Relaxed structures from a DFT study of interstitial Pd in Sb2S3 (Pnma)

They can include metastable forms and reference structures, such as a clean host or a free molecule. Learned potentials proposed many of the starting structures, and made any amorphous part.

A periodic cell (PdS36Sb24, charge +2), relaxed in r2SCAN+rVV10 with forces of up to 0.12 eV/Å left:
61
Lattice="0 0 -11.2231 0 -11.4668 0 -11.522 0 0" pbc="T T T"
Sb -11.327 -10.214 -11.146
Sb -9.276 -6.935 -10.522
Sb -5.439 -7.05 -10.385
Sb -1.594 -6.821 -10.344
S -5.983 -1.603 -10.146
S -9.755 -1.45 -10.131
S -2.26 -1.331 -10.112
Pd -3.639 -10.945 -9.53
S -9.441 -9.26 -9.539
S -5.491 -9.377 -9.352
S -1.634 -9.051 -9.289
Sb -7.891 -2.657 -8.883
Sb -4.063 -2.69 -8.853
Sb -0.176 -2.421 -8.783
S -7.442 -6.398 -8.736
S -11.263 -6.167 -8.676
S -3.675 -6.221 -8.63
S -7.838 -0.575 -7.38
S -3.996 -0.572 -7.431
S -0.177 -0.421 -7.321
Sb -3.654 -8.277 -7.174
Sb -11.345 -8.24 -7.226
Sb -7.572 -8.351 -7.068
S -9.831 -3.384 -6.649
S -5.878 -3.441 -6.622
S -2.05 -3.424 -6.579
S -5.646 -7.205 -5.884
S -1.715 -7.18 -5.893
S -9.376 -7.125 -5.868
Sb -6.035 -1.198 -5.596
Sb -9.756 -1.134 -5.625
Sb -2.055 -1.191 -5.519
Sb -0.131 -4.529 -4.881
Sb -7.839 -4.556 -4.784
Sb -3.995 -4.543 -4.847
S -11.372 -10.013 -4.56
S -7.609 -10.039 -4.552
S -3.749 -9.944 -4.637
S -0.155 -2.257 -3.859
S -7.82 -2.223 -3.896
S -3.985 -2.304 -3.821
Sb -5.672 -8.784 -3.491
Sb -1.776 -8.82 -3.448
Sb -9.5 -8.896 -3.262
S -9.721 -5.151 -3.081
S -5.924 -5.21 -3.102
S -2.032 -5.217 -3.12
S -5.655 -10.989 -1.954
S -1.776 -11.001 -1.998
S -9.486 -10.941 -1.729
Sb -2.053 -3.214 -1.646
Sb -9.717 -3.172 -1.473
Sb -5.874 -3.214 -1.495
S -3.66 -7.963 -1.164
S -7.47 -8.067 -0.958
S -11.4 -8 -0.988
Sb -3.683 -10.294 -0.697
S -7.811 -4.354 -0.263
S -3.943 -4.323 -0.308
S -0.128 -4.239 -0.28
Sb -7.558 -10.354 -0.027

A periodic cell (PdS36Sb24, charge +2, atomic moments summing to 1.6 μB), relaxed in r2SCAN+rVV10:
61
Lattice="0 0 -11.2231 0 -11.4668 0 -11.522 0 0" pbc="T T T"
Sb -9.588 -6.946 -10.539
Sb -5.73 -6.994 -10.408
Sb -1.919 -6.983 -10.387
S -9.611 -1.408 -10.112
S -5.63 -1.373 -10.065
S -2.062 -1.38 -10.063
S -9.588 -9.27 -9.585
Pd -3.831 -10.947 -9.538
S -5.739 -9.273 -9.369
S -1.92 -9.267 -9.341
S -11.51 -6.306 -8.754
S -7.661 -6.317 -8.763
Sb -3.843 -2.691 -8.787
Sb -7.676 -2.453 -8.795
Sb -0.012 -2.455 -8.807
S -3.824 -6.24 -8.668
S -3.841 -0.604 -7.298
S -7.666 -0.459 -7.302
S -0.009 -0.464 -7.302
Sb -11.455 -8.298 -7.153
Sb -3.806 -8.263 -7.167
Sb -7.685 -8.29 -7.144
S -9.589 -3.387 -6.646
S -5.767 -3.417 -6.561
S -1.897 -3.414 -6.559
S -5.776 -7.154 -5.916
S -1.831 -7.162 -5.919
S -9.562 -7.098 -5.937
Sb -9.601 -1.148 -5.584
Sb -5.811 -1.178 -5.502
Sb -1.869 -1.175 -5.503
Sb -11.497 -4.545 -4.808
Sb -7.683 -4.549 -4.808
Sb -3.832 -4.541 -4.831
S -11.467 -9.981 -4.612
S -7.743 -9.985 -4.603
S -3.858 -9.922 -4.649
S -11.501 -2.272 -3.83
S -7.686 -2.275 -3.827
S -3.834 -2.299 -3.811
Sb -5.802 -8.786 -3.471
Sb -1.887 -8.802 -3.468
Sb -9.601 -8.875 -3.285
S -9.587 -5.181 -3.055
S -5.758 -5.212 -3.089
S -1.891 -5.204 -3.091
S -5.832 -10.998 -2.058
S -1.831 -11.008 -2.07
S -9.591 -10.951 -1.791
Sb -9.573 -3.194 -1.469
Sb -5.73 -3.228 -1.539
Sb -1.902 -3.221 -1.539
S -3.827 -8.03 -1.211
S -7.625 -8.058 -0.997
S -0.031 -8.064 -1
Sb -3.825 -10.385 -0.782
S -3.807 -4.329 -0.273
S -11.507 -4.287 -0.239
S -7.634 -4.291 -0.238
Sb -11.457 -10.318 -0.029
Sb -7.703 -10.323 -0.039

A periodic cell (PdS36Sb24, charge +4), relaxed in r2SCAN+rVV10 with forces of up to 0.13 eV/Å left:
61
Lattice="0 0 -11.2231 0 -11.4668 0 -11.522 0 0" pbc="T T T"
Sb -9.558 -6.977 -10.552
Sb -5.687 -7.018 -10.388
Sb -1.909 -6.995 -10.371
S -9.624 -1.419 -10.124
S -5.491 -1.267 -10.122
S -2.171 -1.287 -10.103
Pd -3.824 -10.985 -9.669
S -9.577 -9.298 -9.57
S -5.646 -9.35 -9.343
S -1.98 -9.344 -9.337
S -7.62 -6.376 -8.758
Sb -3.844 -2.696 -8.785
Sb -11.516 -2.39 -8.753
S -0.001 -6.364 -8.745
Sb -7.718 -2.385 -8.742
S -3.81 -6.243 -8.64
S -3.85 -0.54 -7.396
S -7.644 -0.376 -7.323
S -0.051 -0.384 -7.314
Sb -11.442 -8.338 -7.143
Sb -7.678 -8.332 -7.131
Sb -3.794 -8.272 -7.144
S -9.597 -3.274 -6.904
S -5.781 -3.387 -6.618
S -1.909 -3.386 -6.612
S -9.551 -7.149 -5.951
S -5.785 -7.173 -5.89
S -1.795 -7.182 -5.888
Sb -9.605 -1.086 -5.646
Sb -5.829 -1.164 -5.511
Sb -1.864 -1.164 -5.51
Sb -3.846 -4.508 -4.923
Sb -7.685 -4.556 -4.796
Sb 0.001 -4.552 -4.803
S -11.464 -10.018 -4.569
S -7.718 -10.028 -4.568
S -3.848 -9.917 -4.647
S -11.491 -2.237 -3.912
S -7.716 -2.241 -3.909
S -3.853 -2.303 -3.844
Sb -5.792 -8.752 -3.52
Sb -1.873 -8.759 -3.515
Sb -9.587 -8.896 -3.251
S -5.803 -5.201 -3.152
S -1.878 -5.194 -3.155
S -9.607 -5.167 -3.078
S -1.856 -11.018 -2.053
S -5.787 -11.012 -2.044
S -9.584 -10.978 -1.779
Sb -5.757 -3.232 -1.563
Sb -1.924 -3.225 -1.568
Sb -9.595 -3.205 -1.428
S -3.814 -7.992 -1.216
S -7.615 -8.077 -0.967
S -0.025 -8.079 -0.98
Sb -3.817 -10.325 -0.869
S -3.836 -4.36 -0.348
S -7.646 -4.315 -0.255
S -0.025 -4.289 -0.239
Sb -7.723 -10.35 -0.035
Sb -11.451 -10.334 -0.021

A periodic cell (PdS36Sb24), relaxed in r2SCAN+rVV10:
61
Lattice="0 0 -11.2231 0 -11.4668 0 -11.522 0 0" pbc="T T T"
Sb -3.858 -10.42 -11.198
Sb -7.695 -10.251 -11.213
Sb -0.03 -10.247 -11.21
Sb -9.603 -6.888 -10.357
Sb -5.773 -6.779 -10.372
Sb -1.924 -6.778 -10.407
S -9.62 -1.457 -10.157
S -5.784 -1.441 -10.125
S -1.935 -1.428 -10.134
S -2.05 -9.106 -9.561
S -5.65 -9.113 -9.541
S -9.607 -9.164 -9.421
Sb -7.704 -2.58 -8.906
Sb -0.016 -2.564 -8.918
Sb -3.857 -2.518 -8.824
S -11.445 -6.219 -8.584
S -7.768 -6.223 -8.57
S -3.844 -6.144 -8.61
S -11.514 -0.551 -7.381
S -7.696 -0.553 -7.386
S -3.84 -0.497 -7.354
Sb -3.827 -8.216 -7.151
Sb -11.515 -8.275 -7.135
Sb -7.67 -8.289 -7.124
S -9.576 -3.487 -6.596
S -5.754 -3.442 -6.597
S -1.913 -3.443 -6.583
S -5.761 -7.172 -5.865
S -1.888 -7.163 -5.864
S -9.586 -7.251 -5.823
Sb -9.6 -1.166 -5.654
Sb -5.782 -1.172 -5.619
Sb -1.911 -1.164 -5.619
Sb -11.479 -4.561 -4.858
Sb -7.677 -4.568 -4.842
Sb -3.817 -4.542 -4.824
S -7.786 -10.153 -4.606
S -11.479 -10.144 -4.61
S -3.86 -10.067 -4.581
S -11.512 -2.299 -3.866
S -7.665 -2.299 -3.868
S -3.838 -2.265 -3.85
Sb -9.624 -9.016 -3.333
Sb -5.806 -9.042 -3.265
Sb -1.914 -9.035 -3.28
S -9.583 -5.204 -3.089
S -5.7 -5.175 -3.024
S -1.931 -5.162 -3.05
S -5.848 -11.071 -1.754
S -1.857 -11.057 -1.755
S -9.621 -10.959 -1.69
Sb -9.573 -3.178 -1.557
Sb -5.81 -3.058 -1.631
Sb -1.81 -3.055 -1.647
S -3.869 -8.428 -1.456
S -7.649 -7.998 -0.976
S -0.05 -7.984 -0.965
Pd -3.866 -6.267 -0.945
S -11.5 -4.265 -0.319
S -7.646 -4.266 -0.309
S -3.801 -4.017 -0.312

A periodic cell (PdS36Sb24, charge +1, atomic moments summing to 0.8 μB), relaxed in r2SCAN+rVV10:
61
Lattice="0 0 -11.2231 0 -11.4668 0 -11.522 0 0" pbc="T T T"
Sb -9.609 -6.931 -10.499
Sb -1.909 -6.832 -10.367
Sb -5.783 -6.838 -10.333
S -9.616 -1.437 -10.168
S -5.78 -1.428 -10.098
S -1.935 -1.423 -10.112
S -2.052 -9.152 -9.568
S -9.607 -9.162 -9.46
S -5.66 -9.163 -9.546
Sb -7.701 -2.573 -8.918
Sb -0.008 -2.561 -8.928
Sb -3.854 -2.52 -8.779
S -7.689 -6.24 -8.665
S -0.007 -6.237 -8.676
S -3.849 -6.171 -8.596
S -11.49 -0.564 -7.361
S -7.71 -0.567 -7.366
S -3.836 -0.5 -7.319
Sb -7.658 -8.312 -7.136
Sb -0.009 -8.303 -7.15
Sb -3.836 -8.246 -7.133
S -5.755 -3.45 -6.578
S -1.902 -3.448 -6.567
S -9.577 -3.531 -6.538
S -9.595 -7.18 -5.949
S -5.767 -7.179 -5.869
S -1.89 -7.178 -5.875
Sb -9.597 -1.179 -5.646
Sb -5.779 -1.188 -5.593
Sb -1.903 -1.179 -5.597
Sb -11.475 -4.559 -4.818
Sb -7.687 -4.563 -4.818
Sb -3.815 -4.548 -4.781
S -11.473 -10.098 -4.65
S -7.8 -10.111 -4.65
S -3.864 -10.054 -4.584
S -11.516 -2.306 -3.82
S -7.651 -2.311 -3.821
S -3.833 -2.262 -3.833
Sb -9.622 -8.982 -3.365
Sb -5.805 -9.013 -3.294
Sb -1.921 -9.002 -3.313
S -9.579 -5.211 -3.065
S -5.656 -5.185 -2.959
S -1.961 -5.172 -2.98
S -5.863 -11.052 -1.788
S -1.854 -11.03 -1.783
S -9.627 -10.933 -1.736
Sb -5.806 -3.036 -1.616
Sb -1.804 -3.033 -1.625
S -3.873 -8.385 -1.463
Sb -9.565 -3.178 -1.532
S -7.656 -7.983 -0.966
S -0.054 -7.974 -0.954
Pd -3.871 -6.191 -0.949
S -11.503 -4.252 -0.297
S -7.625 -4.258 -0.29
S -3.794 -3.981 -0.272
Sb -3.866 -10.421 -0.023
Sb -7.711 -10.27 -0.011
Sb -0.025 -10.266 -0.004

A periodic cell (PdS36Sb24, charge +3, atomic moments summing to 0.8 μB), relaxed in r2SCAN+rVV10 with forces of up to 0.11 eV/Å left:
61
Lattice="0 0 -11.2231 0 -11.4668 0 -11.522 0 0" pbc="T T T"
Sb -11.44 -10.286 -11.208
Sb -9.478 -6.952 -10.544
Sb -5.63 -7.025 -10.405
Sb -1.81 -6.925 -10.368
S -9.632 -1.425 -10.126
S -5.701 -1.447 -10.129
S -2.208 -1.306 -10.116
Pd -3.799 -10.983 -9.624
S -9.551 -9.277 -9.571
S -5.625 -9.345 -9.37
S -1.855 -9.219 -9.339
S -7.584 -6.377 -8.759
Sb -3.89 -2.706 -8.812
Sb -7.708 -2.498 -8.84
Sb -0.022 -2.408 -8.753
S -11.436 -6.275 -8.725
S -3.782 -6.24 -8.658
S -3.885 -0.56 -7.411
S -7.696 -0.472 -7.355
S -0.074 -0.393 -7.324
Sb -11.426 -8.287 -7.173
Sb -3.764 -8.271 -7.163
Sb -7.667 -8.337 -7.122
S -9.706 -3.333 -6.766
S -5.787 -3.413 -6.617
S -1.94 -3.396 -6.597
S -5.755 -7.183 -5.906
S -1.796 -7.168 -5.904
S -9.514 -7.131 -5.928
Sb -5.876 -1.176 -5.565
Sb -9.631 -1.114 -5.639
Sb -1.9 -1.169 -5.512
Sb -3.862 -4.528 -4.879
Sb -0.003 -4.531 -4.852
Sb -7.703 -4.553 -4.803
S -3.831 -9.923 -4.655
S -11.453 -10.008 -4.577
S -7.699 -10.026 -4.577
S -7.734 -2.236 -3.917
S -0.025 -2.243 -3.883
S -3.875 -2.304 -3.833
Sb -5.774 -8.766 -3.518
Sb -1.857 -8.78 -3.496
Sb -9.575 -8.895 -3.256
S -9.62 -5.151 -3.089
S -5.823 -5.205 -3.133
S -1.91 -5.198 -3.141
S -5.759 -10.997 -2.018
S -1.852 -11.001 -2.034
S -9.571 -10.962 -1.769
Sb -1.947 -3.219 -1.603
Sb -5.772 -3.222 -1.545
Sb -9.62 -3.186 -1.448
S -3.78 -7.974 -1.195
S -11.509 -8.051 -0.995
S -7.588 -8.077 -0.978
Sb -3.796 -10.308 -0.799
S -7.683 -4.316 -0.257
S -3.858 -4.345 -0.335
S -0.035 -4.27 -0.261
Sb -7.69 -10.35 -0.033

A periodic cell (PdS36Sb24, charge -2), relaxed in r2SCAN+rVV10 with forces of up to 0.14 eV/Å left:
61
Lattice="0 0 -11.2231 0 -11.4668 0 -11.522 0 0" pbc="T T T"
Sb -7.728 -10.57 -11.208
Sb -0.046 -10.17 -11.219
Sb -9.495 -6.927 -10.605
Sb -5.849 -6.94 -10.613
S -5.981 -1.212 -10.423
Sb -1.904 -6.578 -10.307
S -1.908 -1.342 -10.348
S -9.443 -1.208 -10.341
S -9.632 -9.12 -9.478
S -5.725 -9.134 -9.469
S -1.915 -9.048 -9.479
Sb -3.632 -2.802 -9.301
Sb -0.209 -2.808 -9.251
Sb -7.685 -2.471 -9.203
S -7.674 -6.25 -8.764
S -11.498 -6.222 -8.617
S -3.838 -6.229 -8.613
Pd -1.929 -4.547 -8.411
S -3.761 -0.675 -7.389
S -0.106 -0.69 -7.391
S -7.664 -0.565 -7.373
Sb -11.504 -8.327 -7.195
Sb -7.658 -8.276 -7.234
Sb -3.807 -8.332 -7.191
S -9.642 -3.554 -6.567
S -5.695 -3.563 -6.543
S -1.928 -3.541 -6.218
S -9.562 -7.2 -5.937
S -5.745 -7.194 -5.95
S -1.887 -7.23 -5.898
Sb -9.632 -1.247 -5.731
Sb -5.739 -1.239 -5.73
Sb -1.936 -1.098 -5.704
Sb -7.68 -4.587 -4.866
Sb -11.475 -4.626 -4.752
Sb -3.89 -4.628 -4.756
S -7.694 -10.047 -4.594
S -3.877 -9.99 -4.533
S -0.001 -10.007 -4.528
S -7.687 -2.306 -3.923
S -11.463 -2.361 -3.73
S -3.886 -2.375 -3.713
Sb -9.587 -8.928 -3.304
Sb -5.803 -8.9 -3.3
Sb -1.935 -8.883 -3.275
S -1.896 -5.273 -2.987
S -9.52 -5.212 -3.007
S -5.835 -5.214 -3.002
S -9.592 -10.948 -1.79
S -5.772 -10.914 -1.788
S -1.923 -10.893 -1.766
Sb -1.902 -3.111 -1.776
Sb -9.526 -3.094 -1.623
Sb -5.82 -3.085 -1.64
S -11.48 -7.98 -1.09
S -3.882 -7.979 -1.088
S -7.668 -7.932 -0.976
S -11.466 -4.201 -0.367
S -3.867 -4.192 -0.383
S -7.675 -4.254 -0.24
Sb -3.863 -10.185 -0.009

A periodic cell (PdS36Sb24, charge -1, atomic moments summing to 0.6 μB), relaxed in r2SCAN+rVV10:
61
Lattice="0 0 -11.2231 0 -11.4668 0 -11.522 0 0" pbc="T T T"
Sb -9.53 -6.907 -10.554
Sb -5.826 -6.911 -10.577
Sb -1.911 -6.782 -10.435
S -9.509 -1.285 -10.299
S -5.922 -1.276 -10.333
S -1.93 -1.345 -10.304
S -9.621 -9.133 -9.489
S -5.735 -9.136 -9.482
S -1.916 -9.126 -9.518
Sb -3.7 -2.744 -9.22
Sb -0.161 -2.742 -9.203
Sb -7.696 -2.498 -9.155
S -7.676 -6.246 -8.753
S -3.804 -6.244 -8.687
S -0.016 -6.235 -8.683
Pd -1.936 -4.527 -8.392
S -3.767 -0.666 -7.402
S -0.08 -0.67 -7.402
S -7.68 -0.563 -7.383
Sb -11.507 -8.3 -7.179
Sb -7.659 -8.283 -7.242
Sb -3.808 -8.305 -7.177
S -9.637 -3.551 -6.564
S -5.704 -3.551 -6.557
S -1.911 -3.525 -6.25
S -5.737 -7.18 -5.964
S -9.57 -7.187 -5.95
S -1.891 -7.191 -5.904
Sb -9.624 -1.243 -5.724
Sb -5.749 -1.237 -5.729
Sb -1.929 -1.1 -5.699
Sb -7.671 -4.574 -4.859
Sb -11.463 -4.612 -4.747
Sb -3.873 -4.612 -4.747
S -7.698 -10.035 -4.606
S -3.873 -9.996 -4.555
S -0.005 -10.004 -4.555
S -7.679 -2.299 -3.907
S -11.472 -2.346 -3.74
S -3.872 -2.349 -3.737
Sb -9.595 -8.917 -3.331
Sb -5.801 -8.898 -3.333
Sb -1.936 -8.892 -3.289
S -1.903 -5.255 -2.986
S -9.523 -5.216 -3.009
S -5.813 -5.211 -3.005
S -9.58 -10.925 -1.789
S -5.789 -10.904 -1.793
S -1.927 -10.91 -1.782
Sb -1.907 -3.108 -1.737
Sb -9.54 -3.109 -1.614
Sb -5.804 -3.102 -1.616
S -11.501 -7.995 -1.065
S -3.865 -7.989 -1.065
S -7.665 -7.97 -0.98
S -7.668 -4.264 -0.25
S -11.476 -4.194 -0.341
S -3.852 -4.186 -0.345
Sb -7.709 -10.396 -0.015
Sb -3.868 -10.226 -0.026
Sb -0.03 -10.225 -0.022

A periodic cell (PdS36Sb24, charge +2), relaxed in r2SCAN+rVV10 with forces of up to 0.19 eV/Å left:
61
Lattice="0 0 -11.2231 0 -11.4668 0 -11.522 0 0" pbc="T T T"
Sb -3.847 -10.363 -11.206
Sb -11.485 -10.274 -11.165
Sb -7.664 -10.223 -11.138
Sb -9.543 -6.898 -10.411
Sb -5.763 -6.864 -10.182
Sb -1.795 -6.818 -10.229
S -5.795 -1.489 -10.222
S -2.006 -1.509 -10.224
S -9.68 -1.429 -10.247
S -5.657 -9.185 -9.383
S -9.513 -9.146 -9.376
S -1.829 -9.108 -9.306
Sb -0.073 -2.575 -9.036
Sb -7.752 -2.542 -9.011
Sb -3.898 -2.538 -8.842
S -11.401 -6.213 -8.541
S -7.605 -6.224 -8.535
S -3.801 -6.211 -8.516
S -0.044 -0.563 -7.416
S -7.752 -0.53 -7.415
S -3.897 -0.527 -7.392
Sb -3.712 -8.333 -7.155
Sb -11.435 -8.303 -7.126
Sb -7.627 -8.32 -7.086
S -9.69 -3.436 -6.669
S -5.823 -3.42 -6.693
S -1.985 -3.425 -6.68
S -5.659 -7.279 -5.768
S -9.482 -7.195 -5.818
S -1.826 -7.249 -5.838
Sb -9.698 -1.138 -5.733
Sb -5.851 -1.184 -5.631
Sb -1.981 -1.189 -5.606
Sb -7.971 -4.553 -5.051
Sb -3.933 -4.527 -5.088
Sb -0.11 -4.62 -4.919
S -11.395 -10.053 -4.485
S -3.755 -10.06 -4.481
S -7.568 -9.927 -4.406
S -3.884 -2.318 -3.954
S -0.13 -2.354 -3.879
S -7.719 -2.346 -3.897
Sb -5.59 -8.817 -3.403
S -5.904 -5.082 -3.27
Sb -1.796 -8.975 -3.207
Sb -9.565 -8.859 -3.16
S -1.956 -5.304 -3.249
S -9.687 -5.201 -3.186
Pd -4.816 -6.625 -2
Sb -1.981 -3.344 -1.755
S -1.815 -11.002 -1.693
S -9.543 -10.899 -1.669
S -5.674 -10.767 -1.711
Sb -5.892 -3.12 -1.673
Sb -9.668 -3.181 -1.635
S -3.453 -8.064 -0.85
S -11.456 -7.964 -0.866
S -7.654 -7.949 -0.865
S -4.053 -4.713 -0.702
S -7.735 -4.278 -0.385
S -0.033 -4.321 -0.388

A periodic cell (PdS36Sb24, charge +2), relaxed in r2SCAN+rVV10 with forces of up to 0.14 eV/Å left:
61
Lattice="0 0 -11.2231 0 -11.4668 0 -11.522 0 0" pbc="T T T"
Sb -7.578 -10.234 -11.073
Sb -9.491 -6.926 -10.423
Sb -5.664 -6.905 -10.415
Sb -1.778 -6.784 -10.394
S -2.146 -1.763 -10.24
S -9.712 -1.471 -10.177
S -5.863 -1.527 -10.136
Pd -1.984 -11.074 -9.533
S -9.531 -9.223 -9.472
S -5.609 -9.238 -9.522
S -1.815 -8.863 -8.976
Sb -0.054 -2.66 -8.919
Sb -7.813 -2.593 -8.906
Sb -4.069 -2.788 -8.836
S -7.575 -6.294 -8.668
S -11.343 -6.186 -8.635
S -3.844 -6.18 -8.635
S -0.451 -0.393 -7.786
S -3.948 -0.623 -7.45
S -7.758 -0.546 -7.367
Sb -7.597 -8.256 -7.06
Sb -11.396 -8.24 -7.118
Sb -3.775 -8.223 -7.133
S -9.772 -3.391 -6.673
S -1.982 -3.482 -6.637
S -5.857 -3.449 -6.618
S -1.827 -7.173 -5.867
S -9.411 -7.135 -5.772
S -5.751 -7.137 -5.755
Sb -5.828 -1.159 -5.685
Sb -2.042 -1.179 -5.743
Sb -9.545 -1.248 -5.524
Sb -0.071 -4.555 -4.861
Sb -3.937 -4.532 -4.887
Sb -7.769 -4.605 -4.777
S -11.449 -10.014 -4.577
S -3.804 -10.023 -4.597
S -7.586 -10.062 -4.416
S -3.89 -2.263 -3.915
S -7.821 -2.203 -3.915
S -0.067 -2.317 -3.826
Sb -1.846 -8.909 -3.383
Sb -9.545 -8.899 -3.26
Sb -5.661 -8.857 -3.339
S -2.006 -5.25 -3.146
S -9.643 -5.211 -3.066
S -5.88 -5.125 -3.106
S -1.854 -10.989 -1.886
S -9.541 -10.976 -1.773
S -5.534 -10.958 -1.668
Sb -1.957 -3.21 -1.741
Sb -9.64 -3.188 -1.541
Sb -5.823 -3.156 -1.448
S -7.598 -8.046 -0.973
S -0.008 -8.002 -0.906
S -3.623 -7.945 -0.9
S -7.715 -4.324 -0.258
S -3.899 -4.316 -0.339
S -0.058 -4.29 -0.348
Sb -11.383 -10.348 -0.152
Sb -3.7 -10.245 -0.189

A periodic cell (PdS36Sb24, charge +1, atomic moments summing to 0.8 μB), relaxed in r2SCAN+rVV10 with forces of up to 0.13 eV/Å left:
61
Lattice="0 0 -11.2231 0 -11.4668 0 -11.522 0 0" pbc="T T T"
Sb -7.601 -10.272 -11.17
Sb -9.498 -6.926 -10.44
Sb -5.653 -6.933 -10.433
Sb -1.802 -6.784 -10.429
S -2.034 -1.753 -10.188
S -9.695 -1.481 -10.162
S -5.828 -1.49 -10.16
Pd -1.828 -11.02 -9.491
S -9.579 -9.207 -9.474
S -5.658 -9.225 -9.487
S -1.853 -8.819 -8.987
Sb -7.765 -2.568 -8.924
Sb -4.009 -2.712 -8.835
Sb -0.005 -2.699 -8.846
S -7.609 -6.269 -8.71
S -3.855 -6.168 -8.66
S -11.379 -6.147 -8.659
S -0.209 -0.522 -7.556
S -3.882 -0.584 -7.45
S -7.736 -0.532 -7.387
Sb -11.45 -8.19 -7.162
Sb -7.627 -8.221 -7.09
Sb -3.814 -8.193 -7.128
S -9.696 -3.424 -6.656
S -1.97 -3.474 -6.629
S -5.821 -3.44 -6.618
S -1.863 -7.154 -5.856
S -9.451 -7.099 -5.8
S -5.775 -7.102 -5.8
Sb -1.994 -1.184 -5.694
Sb -9.603 -1.2 -5.617
Sb -5.833 -1.169 -5.649
Sb -0.061 -4.559 -4.856
Sb -3.936 -4.549 -4.865
Sb -7.763 -4.57 -4.814
S -11.483 -10.032 -4.573
S -3.842 -10.03 -4.576
S -7.649 -10.023 -4.501
S -3.901 -2.284 -3.887
S -0.052 -2.297 -3.869
S -7.786 -2.204 -3.926
Sb -1.887 -8.959 -3.326
Sb -9.587 -8.902 -3.301
Sb -5.717 -8.904 -3.292
S -9.628 -5.184 -3.083
S -5.856 -5.156 -3.103
S -1.978 -5.237 -3.132
S -1.874 -11.033 -1.851
S -9.536 -10.971 -1.785
S -5.708 -10.968 -1.764
Sb -1.946 -3.212 -1.685
Sb -9.623 -3.17 -1.547
Sb -5.796 -3.168 -1.513
S -7.631 -8.039 -0.986
S -3.659 -8.054 -0.874
S -0.051 -8.039 -0.904
S -0.025 -4.303 -0.357
S -7.705 -4.301 -0.284
S -3.876 -4.312 -0.347
Sb -11.42 -10.366 -0.1
Sb -3.762 -10.374 -0.092

A periodic cell (PdS36Sb24, charge +1, atomic moments summing to 0.8 μB), relaxed in r2SCAN+rVV10 with forces of up to 0.11 eV/Å left:
61
Lattice="0 0 -11.2231 0 -11.4668 0 -11.522 0 0" pbc="T T T"
Sb -9.606 -6.921 -10.488
Sb -5.777 -6.925 -10.499
Sb -1.927 -6.943 -10.471
S -1.952 -1.56 -10.248
S -5.774 -1.449 -10.181
S -9.636 -1.458 -10.148
S -9.6 -9.194 -9.511
S -5.776 -9.198 -9.516
S -1.932 -9.189 -9.477
Sb -11.516 -2.609 -8.893
Sb -7.702 -2.566 -8.919
Sb -3.892 -2.611 -8.947
S -7.683 -6.254 -8.748
S -11.518 -6.248 -8.742
S -3.856 -6.244 -8.748
S -3.859 -0.512 -7.484
S -0.046 -0.502 -7.468
S -7.7 -0.519 -7.426
Sb -11.5 -8.257 -7.201
Sb -7.67 -8.251 -7.189
Sb -3.841 -8.245 -7.203
S -9.627 -3.401 -6.641
S -5.748 -3.412 -6.608
S -1.933 -3.417 -6.597
S -1.906 -7.143 -5.964
S -9.576 -7.139 -5.938
S -5.764 -7.132 -5.938
Sb -1.975 -1.083 -5.874
Sb -5.854 -1.123 -5.656
Sb -9.612 -1.14 -5.64
Sb -7.637 -4.539 -4.907
Sb -11.481 -4.581 -4.802
Sb -3.827 -4.551 -4.839
S -7.705 -10.013 -4.587
S -3.86 -9.971 -4.615
S -0.036 -9.972 -4.609
S -7.69 -2.238 -3.933
S -11.321 -2.298 -3.822
S -4.011 -2.275 -3.841
Sb -1.945 -8.84 -3.376
Sb -9.627 -8.919 -3.311
Sb -5.783 -8.913 -3.314
Pd -1.891 -1.428 -3.158
S -9.553 -5.202 -3.117
S -5.791 -5.185 -3.128
S -1.905 -5.196 -3.098
S -9.625 -10.96 -1.808
S -5.764 -10.954 -1.814
S -1.937 -10.868 -1.817
Sb -9.558 -3.177 -1.594
Sb -5.793 -3.165 -1.59
Sb -1.907 -3.293 -1.377
S -7.694 -8.038 -1.042
S -3.851 -8.03 -1.031
S -0.005 -8.032 -1.031
S -11.431 -4.34 -0.293
S -7.661 -4.316 -0.309
S -3.903 -4.349 -0.314
Sb -11.51 -10.29 -0.045
Sb -7.697 -10.298 -0.05
Sb -3.897 -10.289 -0.04

A periodic cell (PdS36Sb24), relaxed in r2SCAN+rVV10:
61
Lattice="0 0 -11.2231 0 -11.4668 0 -11.522 0 0" pbc="T T T"
Sb -0.016 -10.28 -11.221
Sb -9.593 -6.901 -10.452
Sb -5.777 -6.905 -10.439
Sb -1.879 -6.899 -10.444
S -9.625 -1.38 -10.165
S -5.914 -1.349 -10.213
S -1.815 -1.338 -10.205
S -9.597 -9.158 -9.451
S -5.763 -9.169 -9.465
S -1.921 -9.169 -9.468
Sb -3.861 -2.449 -9.126
Sb -11.515 -2.523 -8.912
Sb -7.717 -2.524 -8.896
S -3.837 -6.334 -8.671
S -7.665 -6.244 -8.682
S -0.006 -6.245 -8.681
Pd -3.859 -4.34 -7.369
S -3.86 -0.537 -7.37
S -11.511 -0.528 -7.333
S -7.725 -0.517 -7.339
Sb -11.5 -8.29 -7.18
Sb -7.664 -8.29 -7.184
Sb -3.829 -8.377 -7.114
S -1.764 -3.459 -6.627
S -5.942 -3.45 -6.647
S -9.601 -3.474 -6.541
S -9.579 -7.18 -5.915
S -5.734 -7.233 -5.888
S -1.906 -7.231 -5.889
Sb -5.784 -1.188 -5.657
Sb -9.641 -1.185 -5.576
Sb -1.959 -1.2 -5.63
Sb -11.486 -4.585 -4.829
Sb -7.714 -4.573 -4.832
Sb -3.821 -4.746 -4.652
S -7.719 -10.04 -4.543
S -3.869 -10.037 -4.517
S -0.007 -10.036 -4.545
S -3.843 -2.389 -3.894
S -0.018 -2.312 -3.85
S -7.673 -2.317 -3.83
Sb -9.62 -8.93 -3.288
Sb -5.798 -8.921 -3.284
Sb -1.934 -8.927 -3.283
S -9.597 -5.198 -3.049
S -5.794 -5.249 -3.003
S -1.854 -5.242 -2.995
S -9.612 -10.94 -1.754
S -5.774 -10.94 -1.756
S -1.92 -10.939 -1.752
Sb -5.776 -3.162 -1.591
Sb -1.887 -3.157 -1.561
Sb -9.588 -3.167 -1.539
S -7.69 -7.994 -0.988
S -3.841 -8.011 -1.01
S -0.001 -7.994 -0.981
S -11.507 -4.266 -0.269
S -7.668 -4.266 -0.286
S -3.817 -4.231 -0.297
Sb -7.696 -10.279 -0.009
Sb -3.857 -10.261 -0.018
